Simulation summary

* AgNbO3 (space group Pbcm): vdW-DF-cx average volume per atom 12.1 Å³/atom [observed: volume = 12.15 Å³/atom (292 K, diffraction)]
* FeB-type titanium monosilicide (space group Pnma): optB88-vdW average volume per atom 15.0 Å³/atom
* CdSb-type zinc monoarsenide: optB88-vdW average volume per atom 20.1 Å³/atom [observed: volume = 19.49 Å³/atom (300 K, diffraction)]
* sodium nitrite (NaNO$_{2}$) (space group Imm2): r²SCAN+rVV10 average volume per atom 12.6 Å³/atom [observed: volume = 13.83 Å³/atom (diffraction)]
* AlB2-type zirconium boride: PBE+D3 average volume per atom 10.0 Å³/atom [observed: volume = 10.18 Å³/atom (diffraction)]
* HgYCsSe$_{3}$ (space group Cmcm): LAK average volume per atom 33.1 Å³/atom [observed: volume = 30.65 Å³/atom (153 K, diffraction)]
* beta-Na2S2 (space group P63/mmc): DFT-LDA average volume per atom 20.4 Å³/atom [observed: Na2S2 (R-3m): volume = 26.23 Å³/atom (diffraction)]
* EuIn2As2 (space group #194): hybrid DFT (HSE06) average volume per atom 28.1 Å³/atom [observed: volume = 27.42 Å³/atom (90 K, diffraction)]
* C40 tantalum disilicide (space group P6$_{4}$22): r²SCAN+D4 average volume per atom 14.3 Å³/atom [observed: volume = 14.47 Å³/atom (diffraction)]
* NbTbBa$_{2}$O$_{6}$ (space group I4/m): revPBE average volume per atom 15.8 Å³/atom [observed: volume = 15.19 Å³/atom (diffraction)]
* chalcopyrite copper indium selenide (space group I$\bar{4}$2d): optB88-vdW average volume per atom 25.4 Å³/atom [observed: volume = 24.30 Å³/atom (293 K, diffraction)]
* tetragonal potassium azide: BLYP average volume per atom 18.1 Å³/atom [observed: volume = 16.62 Å³/atom (diffraction)]
* CdCl2-type nickel diiodide: hybrid DFT (HSE06) average volume per atom 33.8 Å³/atom
* Ag$_{2}$KSbS$_{4}$ (space group I$\bar{4}$2m): rVV10 average volume per atom 25.7 Å³/atom [observed: volume = 25.01 Å³/atom (diffraction)]
* B20 manganese silicide: r²SCANh average volume per atom 12.1 Å³/atom [observed: volume = 11.84 Å³/atom (diffraction)]
* La2Zr2O7 (space group Fd-3m): BLYP average volume per atom 15.0 Å³/atom [observed: volume = 14.35 Å³/atom (diffraction)]
* Co$_{2}$Na$_{7}$O$_{6}$ (space group C2/c): r²SCAN+rVV10 average volume per atom 13.8 Å³/atom [observed: volume = 14.47 Å³/atom (diffraction)]
* Fe2BP3O12 (space group P63/m): DFT (PBEsol) average volume per atom 11.6 Å³/atom [observed: volume = 11.49 Å³/atom (293 K, diffraction)]
* wurtzite-stannite MgCu$_{2}$SiS$_{4}$: vdW-DF-cx average volume per atom 18.6 Å³/atom [observed: volume = 18.83 Å³/atom (293 K, diffraction)]
* δ-NaAsSe$_{2}$: optB86b-vdW average volume per atom 25.9 Å³/atom [observed: volume = 26.13 Å³/atom (diffraction)]
* ErSi (space group Cmcm): DFT (PBEsol) average volume per atom 20.3 Å³/atom [observed: volume = 20.49 Å³/atom (diffraction)]
* orthorhombic silicon monophosphide: revTPSS average volume per atom 22.0 Å³/atom [observed: volume = 20.64 Å³/atom (293 K, diffraction)]
* Ba$_{5}$B$_{3}$O$_{9}$F (space group Pnma): revTPSS average volume per atom 16.3 Å³/atom [observed: volume = 16.12 Å³/atom (293 K, diffraction)]
* diantimony trioxide (Sb$_{2}$O$_{3}$) (space group Fd$\bar{3}$m): MS2 average volume per atom 17.6 Å³/atom [observed: volume = 17.17 Å³/atom (diffraction)]
* Pd(IO3)2 (space group Pbca): vdW-DF3-opt2 average volume per atom 14.4 Å³/atom [observed: volume = 14.76 Å³/atom (293 K, diffraction)]
* NaBO2 (space group R-3c): vdW-DF3-opt2 average volume per atom 10.8 Å³/atom [observed: volume = 11.08 Å³/atom (diffraction)]
* tetragonal KO2 (space group I4/mmm): SCAN average volume per atom 16.2 Å³/atom [observed: volume = 18.16 Å³/atom (diffraction)]
* magnesium dibromide (MgBr$_{2}$) (space group P$\bar{3}$m1): LAK average volume per atom 27.2 Å³/atom
* MoPt2-type Pt$_{2}$V: optB86b-vdW average volume per atom 14.4 Å³/atom [observed: volume = 14.39 Å³/atom (diffraction)]
* SnMgSrSe$_{4}$ (space group Fdd2): BEEF-vdW average volume per atom 30.5 Å³/atom [observed: volume = 28.47 Å³/atom (293 K, diffraction)]
* C14 zirconium dialuminide: r²SCAN-L average volume per atom 17.4 Å³/atom
* calcium boride (CaB$_{6}$) (space group Pm$\bar{3}$m): vdW-DF2 average volume per atom 10.3 Å³/atom [observed: volume = 10.21 Å³/atom (diffraction)]